Computed values

Task: estimate the DFT (PBE) result for the Ir-Al compound IrAl2 [P4/mmm].
Answer: density of states within about 0.4 eV of the Fermi level 0.329 states/eV per atom

Q: What does DFT (r2SCAN) give for ordered PtGe0.125Si0.875 [Pm] (on the lattice of Ni8GeSi7)?
A: The density of states within about 0.4 eV of the Fermi level is 0.188 states/eV per atom.

Task: estimate the GFN1-xTB (tight binding) result for the titanium tungsten molybdenum sulfide TiW2MoS8 [P3m1].
Answer: density of states within about 0.4 eV of the Fermi level 0.252 states/eV per atom

Task: estimate the r²SCAN+rVV10 result for the sodium vanadium oxide NaVO2 [C2/m].
Answer: density of states within about 0.4 eV of the Fermi level 0.405 states/eV per atom and largest spin moment on one atom 1.745 μB
In experiments on it, the ordered moment is 0.98 μB (powder, for V).